Calculated properties

Li9PN2 (space group R-3m) was studied in DFT-LDA, where its electron effective mass equals 0.36 m0.
A sheet of CoCrS2Br2 (space group Pmm2) (1 layer) was studied in rev-vdW-DF2, where its net magnetic moment μ equals 0.50 μ_B/atom.
Within DFT (PBE), a neutral antimony-site vacancy in Li3Sb (space group No. 225) (32-atom cell) is found to have an average outward breathing displacement of the defect's nearest neighbours of -0.073 Å and a largest atomic shift in the host crystal of 0.173 Å.
In experiments on In0.5Ga0.5N (alloy, wurtzite, P63mc), the band gap is 1.75 eV (film, 295 K, optical absorption). Within HSE06@PBE, the (010) face of InGaN2 (space group No. 26) (11.8 Å film) is found to have a calculated lowest direct band-gap energy E_dir of 1.292 eV.
A sheet of Sb4S3SeTe2 (space group Pm) (2 layers) was studied in r²SCAN+D4 (remark: doubtful), where its electron affinity equals 4.40 eV.
A freestanding sheet of TaSnSe4 (space group No. 10) (1 layer) was studied in rev-vdW-DF2, where its WF equals 5.57 eV.
The (110) face of C11b HfPd2 (12.1 Å film) was studied in PET-OMat-S (machine-learned potential), where its surface energy equals 1.44 J/m^2.
Within DFT (PBE), the (101) face of LaMn2Ge2 (space group No. 139) (7.6 Å film) is found to have an average nearest-neighbor distance ⟨d_NN⟩ of 2.547 Å, a slab thickness between the outermost nuclei of 6.510 Å and a min. internuclear distance of 2.389 Å.
Mo substituting for Co in ZrCo2 (space group Fd-3m) (6.25% Mo) was studied in DFT-LDA, where its density of states within about 0.4 eV of the Fermi energy equals 1.225 states/eV per atom.
Within r2SCAN meta-GGA, tin-site gallium in SnSi5C6 (space group No. 156) (1 in 4) is found to have a calculated largest E_g near the Fermi energy of 1.106 eV and a calculated energy gap between occupied and unoccupied states of 0.000 eV.
Within DFT-LDA, nitrogen-site carbon in Al3NO3 (space group No. 166) (1 in 4) (remark: doubtful: it includes the strain energy of another functional's geometry) is found to have a substitutional energy of 6.12 eV.
The (10-10) surface of Fe2Ni (space group P-3m1) (3.5 Å film) was studied in PET-OMat-S (machine-learned potential), where its surface energy equals 2.29 J/m^2.
A (110) film of VFe (about 10 Å thick, with Al for the outermost V) was studied in DFT (PBE), where its density of states within about 0.2 eV of the Fermi energy equals 0.579 states/eV per atom, its spin polarization ratio near the Fermi energy equals -4.31 % and its maximum local spin moment equals 1.145 μB.
Antimony-site bismuth (site 1 of 3) in In2AsSb (space group No. 156) (1 in 9) was studied in PET-OMat-S (machine-learned potential), where its substitutional energy equals 0.36 eV.
Within DFT (PBE), the (110) face of CoAg2Cu (space group No. 99) (7.7 Å film) is found to have a net magnetic moment μ of 0.41 μ_B/atom.
Within DFT-LDA, MnFeNi2 (space group I-4m2) (remark: not the ground state; doubtful: it includes the strain energy of another functional's geometry) is found to have a formation energy per atom of 0.02 eV per atom.
Ta2BP (space group No. 166) was studied in SevenNet-l3i5 (machine-learned potential), where its formation energy per atom equals -0.72 eV per atom.
CoNiSi4 (space group R-3m) was studied in DFT (PBE), where its density of states within about 0.4 eV of the Fermi energy equals 0.196 states/eV per atom.
The (110) face of cubic double perovskite Ba2CaMoO6 (5.9 Å film) was studied in PW91, where its calculated energy gap equals 2.51 eV.
When bulk TiO2 (brookite, Pbca) is measured, the band gap is 3.26 eV. The (010) face of brookite (TiO2) (4.6 Å film) was studied in DFT (PBE), where its calculated energy gap equals 3.35 eV.
Within DFT (PBE), aluminum-site silicon (site 2 of 3) in Ni2Al5 (space group No. 166) (1 in 20) is found to have a density of states within about 0.4 eV of the Fermi energy of 0.385 states/eV per atom.
Hf2AlTiC4 (space group Pmmm) was studied in DFT (PBE), where its density of states within about 0.4 eV of the Fermi energy equals 0.286 states/eV per atom.
Hf3S4Se2 (space group Cm) was studied in PBE+D3(BJ), where its a equals 13.35 Å, its lattice parameter b equals 3.637 Å and its lattice parameter c equals 8.619 Å.
Within PET-OMat-S (machine-learned potential), boron-site chlorine in AlB2-type HfB2 (space group No. 191) (1 in 16) is found to have a substitutional energy of 7.21 eV.